DFT results

Bi1 In1 (P4/nmm, #129) by r²SCAN+rVV10 → volume 30.5 Å³ per atom [experiment: volume 29.88 Å³/atom (diffraction)]
Nb1 O3 Rb1 (R3m, #160) by DFT-r2SCAN → volume 13.7 Å³ per atom [experiment: Nb1 O3 Rb1 (P-1): volume 17.24 Å³/atom (diffraction)]
Na2ThBr6 (Pnnm) by r²SCAN+rVV10 → volume 32.9 Å³ per atom
Na3SnBi2 (Fmmm) by r²SCAN+rVV10 → volume 27.4 Å³ per atom
N2 Sm1 Ti1 (Pmmn, #59) by DFT-r2SCAN → volume 13.0 Å³ per atom
Al1 I2 In1 Te2 (Pc, #7) by r²SCAN+rVV10 → volume 37.4 Å³ per atom
Hg1 Mg13 Si7 (R3, #146) by DFT-r2SCAN → volume 21.2 Å³ per atom
Sb4 Te3 (R-3m, #166) by rev-vdW-DF2 → volume 32.3 Å³ per atom
Cu3 Ga1 Se4 (Pmn2₁, #31) by DFT-r2SCAN → volume 21.0 Å³ per atom
Ba₂RuC₁₈H₁₈Cl₆ (P-1, #2) by r²SCAN+rVV10 → volume 11.6 Å³ per atom
As2 Ga1 K7 (C2/m, #12) by DFT-r2SCAN → volume 53.4 Å³ per atom
Pd6PH2 (P21/m) by DFT-r2SCAN → volume 12.2 Å³ per atom
Mo1 Re1 Tc2 (P4₂/mmc, #131) by DFT-r2SCAN → volume 14.9 Å³ per atom
Pd3AuBi8 (R-3) by r²SCAN+rVV10 → volume 26.0 Å³ per atom
MgCuAs (I-4c2) by DFT-r2SCAN → volume 16.6 Å³ per atom [experiment: MgCuAs (P4/nmm): volume 16.31 Å³/atom (diffraction)]
Ag2 Hg1 (Immm, #71) by DFT-r2SCAN → volume 18.7 Å³ per atom
Li1 O4 Rb2 Ta1 (Cmc2₁, #36) by r²SCANh → volume 18.4 Å³ per atom
Al1 As4 Cu1 Ge1 Si1 (I-4, #82) by DFT-HSE06 → volume 21.7 Å³ per atom
CaAsP2 (P-1) by DFT-r2SCAN → volume 21.3 Å³ per atom
B12 Ta3 W2 (R-3m, #166) by DFT-r2SCAN → volume 8.8 Å³ per atom
RaVO3 (P63/mmc) by DFT-r2SCAN → volume 13.6 Å³ per atom
ZnThN2 (P4/mmm) by DFT-HSE06 → volume 13.5 Å³ per atom
Ho1 Ir3 O6 (C2/m, #12) by DFT-r2SCAN → volume 12.5 Å³ per atom
Br1 O4 Th1 V1 (P-1, #2) by r²SCAN+rVV10 → volume 17.6 Å³ per atom